Relaxed structures from a DFT study of vanadium (V, which isn't a vacancy) on Ti's site in BaTiO3 (P4mm)

They can include metastable forms and reference structures, such as a clean host or a free molecule. Learned potentials proposed many of the starting structures, and made any amorphous part.

A periodic cell (12 Ba, 36 O, 11 Ti and 1 V atoms, charge -1, net moment 2 μB), relaxed in DD-RSH-CAM with forces of up to 0.18 eV/Å left:
60
Lattice="-3.972 -7.944 -4.1134 3.972 -7.944 4.1134 -7.944 3.972 4.1134" pbc="T T T"
Ti -5.942 -5.963 -2.171
O -1.981 -11.942 -1.99
O -3.973 -9.952 -2.001
O -5.97 -7.956 -1.993
O -1.987 -8.034 -2.001
O -7.954 -5.953 -1.992
O -4.052 -5.963 -2.006
Ba -3.984 -3.974 -0.056
Ba -4 -7.964 -0.037
Ba -7.974 -3.947 -0.034
O -2.01 -13.903 0.149
O -1.982 -9.938 0.145
O -9.932 -5.977 0.143
O -5.965 -5.954 0.148
O -1.987 -5.955 0.095
O -5.934 -1.98 0.137
O -1.987 -1.977 0.148
O -5.953 -9.933 0.184
Ti -1.989 -9.943 1.934
Ti -5.984 -5.964 1.937
Ti -2.007 -5.967 1.907
Ti -9.954 -5.932 1.94
Ti -5.993 -1.992 1.935
Ti -2.01 -1.989 1.936
Ti -5.967 -9.939 2.009
V -9.938 -1.989 1.987
O -5.949 -11.923 2.118
O -1.997 -11.898 2.118
O 1.989 -11.825 2.107
O -7.938 -9.93 2.109
O -3.951 -9.919 2.112
O -0.008 -9.907 2.1
O -5.942 -7.924 2.116
O -1.985 -7.926 2.095
O 1.988 -7.913 2.12
O -7.914 -5.974 2.114
O -3.943 -5.959 2.096
O -0.008 -5.955 2.086
O -5.935 -3.975 2.111
O -1.985 -3.978 2.099
O -7.863 -1.985 2.103
O -3.943 -1.995 2.119
O -5.939 0.01 2.113
Ba -7.929 -7.976 4.079
Ba -3.983 -7.96 4.072
Ba -0.004 -7.941 4.063
Ba -7.945 -3.976 4.062
Ba -3.961 -3.969 4.077
Ba -0.011 -3.968 4.072
Ba -7.939 0.013 4.068
Ba -3.97 -0.007 4.077
O -5.956 -9.927 4.173
O -5.95 -5.936 4.245
O -1.978 -5.958 4.256
O -5.949 -1.984 4.252
Ti -5.957 -5.988 6.042
Ti -5.971 -1.988 6.048
Ti -1.982 -5.965 6.052
O -3.959 -5.94 6.222
Ba -3.967 -3.953 8.188

A periodic cell (12 Ba, 36 O, 11 Ti and 1 V atoms, charge -2, net moment 3 μB), relaxed in DD-RSH-CAM:
60
Lattice="-3.972 -7.944 -4.1134 3.972 -7.944 4.1134 -7.944 3.972 4.1134" pbc="T T T"
Ti -5.936 -5.958 -2.165
O -1.983 -11.959 -1.982
O -3.966 -9.964 -2
O -1.983 -8.095 -2.014
O -5.978 -7.948 -1.992
O -4.12 -5.952 -2.01
O -7.991 -5.95 -1.984
Ba -3.994 -7.967 -0.041
Ba -7.983 -3.952 -0.029
Ba -3.968 -3.967 -0.05
O -2.018 -13.898 0.14
O -5.947 -9.926 0.124
O -1.969 -9.945 0.144
O -9.937 -5.995 0.128
O -5.973 -5.94 0.143
O -5.925 -1.986 0.116
O -1.992 -5.962 0.152
O -1.98 -1.971 0.169
Ti -1.987 -9.939 1.944
Ti -5.971 -5.961 1.942
Ti -1.998 -5.968 1.943
Ti -9.95 -5.944 1.942
Ti -5.989 -1.992 1.933
V -9.934 -1.988 2.049
Ti -2.013 -1.987 1.984
O -5.953 -11.932 2.086
O -2.01 -11.89 2.121
O 1.989 -11.765 2.101
O -7.961 -9.928 2.086
Ti -5.96 -9.94 2.064
O -3.939 -9.918 2.083
O -0.01 -9.898 2.103
O -5.941 -7.909 2.085
O -1.993 -7.939 2.11
O 1.987 -7.901 2.133
O -7.911 -5.983 2.114
O -3.961 -5.964 2.109
O -0.016 -5.962 2.101
O -5.925 -3.978 2.103
O -1.988 -3.987 2.112
O -7.802 -1.99 2.087
O -3.925 -1.996 2.121
O -5.937 0.004 2.105
O -5.955 -9.927 3.97
Ba -7.926 -11.893 4.088
Ba -7.918 -7.973 4.083
Ba -4.001 -7.965 4.082
Ba 0.005 -7.942 4.072
Ba -7.944 -3.974 4.062
Ba -3.953 -3.957 4.087
Ba -0.02 -3.963 4.08
Ba -7.952 0.008 4.067
Ba -3.962 -0.019 4.087
O -5.954 -5.92 4.236
O -1.99 -5.973 4.253
O -5.959 -1.986 4.251
Ti -5.951 -5.971 6.05
Ti -1.969 -5.967 6.058
Ti -5.962 -1.983 6.056
O -3.963 -5.929 6.229

A periodic cell (12 Ba, 36 O, 11 Ti and 1 V atoms, charge -3), relaxed in DD-RSH-CAM with forces of up to 0.14 eV/Å left:
60
Lattice="-3.972 -7.944 -4.1134 3.972 -7.944 4.1134 -7.944 3.972 4.1134" pbc="T T T"
Ti -5.93 -5.956 -2.167
O -1.987 -11.912 -2.027
O -3.955 -9.926 -1.999
O -1.981 -7.961 -2.047
O -5.957 -7.929 -2.036
O -7.972 -5.957 -1.997
O -4.013 -5.961 -2.023
O -1.983 -3.956 -2.045
O -5.965 -9.924 0.041
Ba -3.983 -7.962 -0.04
Ba -7.96 -3.957 -0.035
Ba -3.953 -3.962 -0.044
O -2.006 -13.892 0.116
O -1.976 -9.924 0.123
O -9.939 -5.961 0.122
O -1.992 -5.958 0.111
O -5.967 -5.938 0.116
O -5.953 -1.982 0.098
O -1.988 -1.984 0.131
Ti -5.944 -5.958 1.943
Ti -9.927 -5.941 1.941
Ti -5.979 -1.986 1.937
Ti -1.985 -9.933 1.951
Ti -1.98 -5.966 1.951
V -9.928 -1.985 2.046
Ti -1.996 -1.991 2.024
O -1.984 -11.91 2.083
Ti -5.951 -9.932 2.084
O -3.952 -9.931 2.082
O 0.002 -9.934 2.115
O -5.959 -7.921 2.054
O -1.981 -7.941 2.081
O 1.981 -7.937 2.087
O -7.95 -5.956 2.117
O -3.982 -5.958 2.112
O -0.011 -5.952 2.117
O -5.959 -3.961 2.078
O -1.982 -3.971 2.079
O -7.915 -1.988 2.083
O -3.977 -1.984 2.108
O -5.965 0.003 2.077
O -5.971 -9.927 4.004
Ba -7.925 -7.953 4.077
Ba -3.989 -7.96 4.077
Ba 0.021 -7.954 4.073
Ba -7.937 -3.974 4.07
Ba -3.953 -3.951 4.083
Ba -0.009 -3.953 4.075
Ba -7.949 0.01 4.078
Ba -3.951 -0.016 4.08
O -2 -5.97 4.218
O -5.964 -5.949 4.234
O -5.98 -1.98 4.233
Ti -1.966 -5.96 6.047
Ti -5.947 -5.973 6.069
Ti -5.954 -1.983 6.057
O -3.99 -5.96 6.23
O -1.992 -3.992 6.168
O -4.017 -1.985 6.202
Ba -3.965 -3.965 8.202

A periodic cell (12 Ba, 36 O, 11 Ti and 1 V atoms, charge -3, net moment 2 μB), relaxed in DD-RSH-CAM with forces of up to 0.20 eV/Å left:
60
Lattice="-3.972 -7.944 -4.1134 3.972 -7.944 4.1134 -7.944 3.972 4.1134" pbc="T T T"
Ti -5.932 -5.955 -2.169
V -1.992 -5.961 -2.063
O -2.012 -11.936 -1.993
O -3.974 -9.954 -2.013
O -1.997 -8.089 -2.027
O -5.976 -7.938 -2.002
O -7.976 -5.974 -1.998
O -4.115 -5.961 -2.021
Ba -3.984 -7.961 -0.054
Ba -3.954 -3.954 -0.05
O -5.946 -9.924 0.004
Ba -7.979 -3.945 -0.042
O -2.025 -13.896 0.127
O -1.953 -9.943 0.119
O -9.938 -6.001 0.113
O -5.972 -5.919 0.117
O -5.921 -1.986 0.101
O -1.993 -5.959 0.151
O -1.979 -1.97 0.163
Ti -1.992 -9.939 1.931
Ti -5.951 -5.963 1.928
Ti -1.979 -5.972 1.95
Ti -9.931 -5.944 1.935
Ti -5.985 -1.987 1.929
Ti -1.999 -1.99 2.027
O -1.991 -11.907 2.102
O 1.977 -11.773 2.089
Ti -5.951 -9.927 2.064
O -3.848 -9.915 2.066
O 0.002 -9.903 2.102
O -1.978 -7.924 2.095
O 1.958 -7.914 2.119
O -5.942 -7.816 2.071
O -7.94 -5.962 2.091
O -0.046 -5.95 2.108
O -3.965 -5.937 2.1
O -5.93 -3.955 2.104
O -1.99 -3.982 2.106
O -7.809 -1.99 2.07
O -3.945 -1.991 2.111
O -5.94 -0.014 2.104
O -5.958 -9.926 3.99
Ba -7.915 -7.966 4.07
Ba -3.998 -7.965 4.076
Ba 0.014 -7.954 4.076
Ba -7.944 -3.969 4.05
Ba -3.954 -3.952 4.081
Ba -0.016 -3.96 4.073
Ba -7.961 0.009 4.058
Ba -3.96 -0.018 4.073
O -1.996 -5.989 4.224
O -5.959 -5.913 4.226
O -5.98 -1.982 4.238
Ti -1.963 -5.95 6.045
Ti -5.952 -5.97 6.054
Ti -5.943 -1.981 6.053
O -3.984 -5.949 6.213
O -1.986 -4.091 6.185
O -4.093 -1.981 6.188
Ba -3.961 -3.957 8.189

A periodic cell (12 Ba, 36 O, 11 Ti and 1 V atoms, charge -3, net moment 2 μB), relaxed in DD-RSH-CAM with forces of up to 0.17 eV/Å left:
60
Lattice="-3.972 -7.944 -4.1134 3.972 -7.944 4.1134 -7.944 3.972 4.1134" pbc="T T T"
Ti -1.99 -9.894 -2.051
Ti -5.905 -5.924 -2.057
O -1.979 -11.96 -1.999
O -3.974 -9.947 -2.006
O -1.965 -7.969 -2.034
O -3.99 -5.977 -2.045
O -1.967 -9.929 -0.065
O -5.953 -5.971 -0.068
Ba -0.023 -11.951 -0.018
Ba -3.999 -7.972 -0.031
Ba -7.978 -4.006 -0.019
Ba -3.976 -3.967 -0.025
O -2.003 -13.942 0.119
O -5.965 -9.972 0.122
O -1.983 -5.924 0.091
O -2.001 -2.001 0.149
O -5.947 -1.947 0.112
O -9.931 -5.98 0.155
Ti -1.989 -5.966 1.921
Ti -5.995 -1.995 1.941
Ti -1.981 -9.922 2.028
Ti -5.96 -5.951 2.022
V -9.928 -1.984 2.03
Ti -2.009 -1.977 1.993
O -1.983 -12.001 2.063
O 1.978 -11.86 2.082
O -3.965 -9.951 2.082
Ti -5.942 -9.906 2.067
O 0.016 -9.916 2.092
O -5.952 -8.039 2.072
O 1.966 -7.949 2.115
O -1.992 -7.831 2.074
O -7.927 -5.965 2.088
O -3.957 -5.932 2.081
O -0.016 -5.941 2.102
O -1.998 -3.966 2.113
O -5.953 -3.86 2.084
O -7.9 -1.952 2.083
O -3.965 -1.971 2.113
O -1.986 -0.06 2.109
O -5.966 0.019 2.122
O -4.017 1.965 2.096
O -5.948 -9.944 4.067
Ba -3.986 -7.948 4.102
Ba 0.034 -7.91 4.1
Ba -7.946 -3.966 4.089
Ba 0.007 -3.968 4.093
Ba -3.946 -3.941 4.105
Ba -7.917 0.042 4.109
Ba -3.967 0.009 4.099
O -5.95 -5.942 4.236
O -2.005 -5.965 4.261
O -5.968 -1.99 4.273
Ti -5.951 -5.977 6.06
Ti -1.959 -5.958 6.082
Ti -5.95 -1.98 6.099
O -4.003 -5.954 6.227
O -1.993 -4.023 6.225
O -4.002 -2.015 6.216
Ba -3.97 -3.977 8.215

A periodic cell (12 Ba, 36 O and 12 Ti atoms), relaxed in DD-RSH-CAM with forces of up to 0.15 eV/Å left:
60
Lattice="-3.972 -7.944 -4.1134 3.972 -7.944 4.1134 -7.944 3.972 4.1134" pbc="T T T"
Ti -5.937 -5.941 -2.163
O -1.98 -11.936 -1.99
O -3.944 -9.934 -1.994
O -5.956 -7.965 -1.987
O -1.981 -7.949 -1.993
O -7.971 -5.97 -1.999
O -3.978 -5.97 -1.999
O -1.994 -3.987 -1.998
Ba -3.974 -7.937 -0.028
Ba -7.954 -3.97 -0.046
Ba -3.972 -3.966 -0.045
O -5.96 -9.937 0.146
O -1.982 -9.933 0.142
O -5.959 -5.957 0.138
O -1.982 -5.955 0.148
O -1.987 -13.912 0.167
O -9.935 -5.96 0.167
O -5.962 -1.985 0.154
O -1.986 -1.986 0.16
Ti -5.962 -9.923 1.93
Ti -1.973 -9.913 1.934
Ti -5.97 -5.947 1.927
Ti -1.976 -5.941 1.933
Ti -9.929 -1.973 1.938
Ti -5.974 -1.979 1.932
Ti -2.017 -1.967 1.94
Ti -9.967 -5.94 1.951
O -5.965 -11.936 2.118
O -1.993 -11.94 2.117
O -7.944 -9.94 2.115
O -3.975 -9.942 2.11
O -0.028 -9.94 2.111
O -5.955 -7.961 2.109
O -1.991 -7.953 2.107
O 1.979 -7.957 2.119
O -7.909 -5.962 2.116
O -3.973 -5.96 2.108
O -0.009 -5.962 2.112
O -5.955 -3.965 2.108
O -1.982 -3.981 2.118
O -7.942 -1.989 2.111
O -3.963 -1.987 2.11
O -5.965 -0.009 2.118
Ba -7.941 -7.936 4.068
Ba -3.971 -7.938 4.053
Ba -0.001 -7.943 4.058
Ba -7.938 -3.971 4.07
Ba -3.972 -3.976 4.062
Ba 0.001 -3.969 4.074
Ba -7.948 0.008 4.068
Ba -3.979 0.01 4.076
O -5.96 -9.932 4.267
O -5.958 -5.96 4.267
O -1.989 -5.963 4.265
O -5.956 -1.986 4.272
Ti -1.954 -5.954 6.047
Ti -5.926 -5.944 6.047
Ti -5.955 -1.968 6.049
O -4.005 -5.967 6.226
Ba -3.976 -3.97 8.177

A periodic cell (12 Ba, 36 O, 11 Ti and 1 V atoms, charge -3, net moment 2 μB), relaxed in HSE06 with forces of up to 0.15 eV/Å left:
60
Lattice="-3.972 -7.944 -4.1134 3.972 -7.944 4.1134 -7.944 3.972 4.1134" pbc="T T T"
O -1.977 -11.959 -2.005
O -3.97 -9.941 -2.011
Ti -1.994 -9.888 -2.047
O -1.971 -7.951 -2.037
O -3.974 -5.973 -2.04
Ti -5.902 -5.917 -2.049
O -1.968 -9.924 -0.06
O -5.952 -5.966 -0.055
Ba -3.961 -11.906 -0.016
Ba -0.019 -11.947 -0.011
Ba -3.997 -7.966 -0.017
Ba -7.935 -7.933 -0.012
Ba -7.974 -3.998 -0.012
Ba -3.976 -3.973 -0.01
O -1.998 -13.938 0.1
O -5.96 -9.966 0.107
O -9.929 -5.977 0.137
O -1.988 -5.928 0.096
O -5.947 -1.955 0.098
O -2.003 -2.006 0.135
Ti -1.988 -5.971 1.937
Ti -5.996 -2.001 1.945
Ti -1.976 -9.923 2.034
Ti -5.964 -5.948 2.036
V -9.924 -1.978 2.042
Ti -2.006 -1.973 1.989
O -1.979 -11.992 2.063
O 1.968 -11.883 2.08
O -3.954 -9.95 2.077
Ti -5.94 -9.896 2.069
O 0.009 -9.923 2.092
O -5.952 -8.023 2.067
O 1.965 -7.952 2.107
O -1.994 -7.847 2.077
O -7.926 -5.962 2.089
O -3.971 -5.937 2.093
O -0.018 -5.943 2.106
O -1.995 -3.969 2.115
O -5.962 -3.874 2.082
O -7.921 -1.96 2.078
O -3.969 -1.973 2.109
O -1.979 -0.057 2.105
O -5.973 0.01 2.124
O -4.014 1.963 2.095
Ba -7.936 -11.91 4.106
O -5.943 -9.94 4.055
Ba -3.982 -7.952 4.103
Ba 0.035 -7.915 4.101
Ba -7.953 -3.967 4.097
Ba -3.943 -3.943 4.107
Ba -7.927 0.034 4.106
O -5.956 -5.945 4.225
O -2.004 -5.968 4.251
O -5.972 -1.993 4.258
Ti -5.947 -5.977 6.063
Ti -1.953 -5.958 6.087
Ti -5.946 -1.976 6.103
O -4.01 -5.962 6.226
O -1.993 -4.026 6.223
O -4.002 -2.012 6.209
